[PBEsol] GaGeTe, neutral Ga vacancy in a sheet, 24-atom cell, from the pure elements: ΔE_f = 1.79 eV
[LDA] monoclinic WSeS (space group C2/m), 2D form, 2 monolayers: valence band maximum below the vacuum level = 5.34 eV
[HSE06] GeSe, Ge-site Al (AlGe) in a sheet, Al doping level: 12.5% (remark: doubtful): WF = 3.49 eV
[HSE06] WMoTe4, Te-site Br (BrTe) (next to 2 Mo and 1 W) in a sheet, Br doping level: 6.25% (remark: doubtful): total spin magnetic moment of the cell = 0.500 μB, largest on-site spin moment = 0.247 μB
[PBEsol+SOC] rock-salt InAs (space group Fm-3m), (001) slab, 16.9 Å thin film: D(E) averaged from about 0.2 eV below to about 0.2 eV above E_F = 0.571 states/eV per atom
[AM05] HfZrN (space group Cmmm), (100) surface, 7.5 Å film: WF = 2.96 eV
[mBJ] Zr3Si3N8 (space group R3), neutral N vacancy (next to 3 Si), 28-atom cell: total spin magnetic moment of the cell = 1 μB, largest on-site spin moment = 0.086 μB
[PBEsol] rutile (TiO2), O-site P (PO), on 1 of 16 sublattice sites: a = 4.789 angstrom, cell parameter along the c axis = 2.962 angstrom, average distance from the impurity site to the 3 nearest atoms = 2.363 angstrom, relative change in mean atomic volume = 8.989 %
[r2SCAN] B1 YbTe, (001) slab, 9.3 Å thin film (remark: 4f levels left out): valence band maximum below the vacuum level = 4.84 eV
[PBE] rhombohedral TaNbCN (space group R3m), (11-20) slab, 7.8 Å thin film: theoretical energy band gap = 0.00 eV
[r2SCAN] rhombohedral Y3AlN4 (space group R-3m), N-site Ge (GeN) (next to 6 Y), on 1 of 16 sublattice sites: substitutional energy = 6.63 eV
[PBE] monoclinic Be3ZnO3Se (space group Pm) (remark: doubtful): theoretical largest energy gap near the Fermi level = 0.960 eV
[r²SCAN+rVV10] 2H-SnS2 (space group P-3m1), Bi substituting for Sn, under -2.4% of biaxial strain in the (0001) plane, 1 in 9: theoretical largest energy gap near the Fermi level = 0.918 eV, theoretical ε(lowest unoccupied) − ε(highest occupied) = 0.000 eV; vs expt.: undoped SnS2 (P-3m1): band gap = 2.17 eV
[HSE06] MgIn2S4 (space group I41/amd), Na substituting for Mg, 1 in 4: theoretical largest energy gap near the Fermi level = 2.522 eV, theoretical ε(lowest unoccupied) − ε(highest occupied) = 0.000 eV, total spin magnetic moment of the cell = 1 μB, largest on-site spin moment = 0.111 μB
[PBE+D3(BJ)] trigonal CdZnSSe (space group P3m1), at a (0001) biaxial strain of -1.5%, indices referred to the ordered structure's axes: theoretical largest energy gap near the Fermi level = 0.674 eV, theoretical ε(lowest unoccupied) − ε(highest occupied) = 0.674 eV; vs expt.: Cd0.5Zn0.5S0.5Se0.5 (wurtzite, P63mc): band gap = 2.45 eV (film, 300 K, optical transmission)
[GFN1-xTB (tight binding)] monoclinic SiSn (space group Pm): atomic volume = 26.0 A^3/atom
[r2SCAN] tetragonal WPt3 (space group I4/mmm): heat of formation = -0.25 eV/atom
[PET-MAD-S 1.6 (machine-learned potential)] rhombohedral Mg4AlSb (space group R-3m): heat of formation = -0.17 eV/atom
[HSE06] ilmenite NiTiO3 (space group R-3) (remark: not the ground state): magnetic moment per atom = 0.40 μB/atom; vs expt.: saturation moment per atom = 0.446 μB (in a saturating field, 1.5 K, pulsed-field magnetisation)
[WC] rhombohedral Mg3ZnO4 (space group R-3m), neutral Mg-site vacancy (VMg) (site 2 of 2), 32 atoms/cell: largest on-site spin moment = 0.212 μB
[PBEsol] Li2ZnGe (space group F-43m): a = 6.095 angstrom, calculated density = 4.456 g/cm3, mean nearest-neighbour (NN) spacing = 2.639 angstrom, minimum distance between any two atoms = 2.639 angstrom; vs expt.: a = 6.14 Å; Li2ZnGe (low-temperature β, Li2ZnSi type, P-3m1): density = 3.77 g/cm³ (X-ray density, X-ray diffraction)
[PBEsol] CdZnW2O8 (space group P2), F substituting for O (site 2 of 4), 6.25% F: a = 4.839 angstrom, b = 5.833 angstrom, cell parameter along the c axis = 5.078 angstrom, average distance from the impurity site to the 4 nearest atoms = 2.273 angstrom, relative change in mean atomic volume = 1.271 %
[LDA] tetragonal BiOCl (space group P4/nmm), 2D form, number of layers: 1: valence band maximum below the vacuum level = 7.68 eV
[r2SCAN] orthorhombic CdZnTeSe (space group Pmm2): theoretical energy band gap = 0.94 eV
[PBE] rhombohedral SnSi3 (space group R3m), neutral Sn antisite on the Si site (SnSi) (next to 3 Si and 1 Sn), 28 atoms/cell: mean radial shift ⟨Δr⟩ of the defect's first neighbours (negative if inward) = 0.172 angstrom, maximum host-atom displacement = 0.174 angstrom
[r2SCAN] tetragonal PbSrHf2O6 (space group P4/mmm) (remark: doubtful): reciprocal of the direction-averaged inverse hole effective mass = 1.495 m0
[PBE0@PBE] monoclinic SnGeBi4Te8 (space group C2/m), 2D form, number of layers: 1: theoretical direct band gap = 1.856 eV
[MACE-MPA-0 (machine-learned potential)] orthorhombic MnFe2Ni3 (space group Pmmm): Voigt–Reuss–Hill shear modulus = 86.96 GPa, Young's modulus (Voigt–Reuss–Hill average) = 220.7 GPa
[LDA] monoclinic W4Mo (space group C2/m): D(E) averaged from about 0.2 eV below to about 0.2 eV above E_F = 0.470 states/eV per atom
[PBEsol] monoclinic PtLiAgH2 (space group C2/c) (remark: doubtful): mean Li NN distance = 2.105 angstrom
[r2SCAN] SrCu2Sb2 (space group P4/nmm), (100) surface, 9.0 Å film: surface energy = 0.66 J/m2
[PBEsol] tetragonal Ta2WRu (space group P4/mmm), (110) slab, 6.7 Å thin film (remark: doubtful): D(E) averaged from about 0.2 eV below to about 0.2 eV above E_F = 0.895 states/eV per atom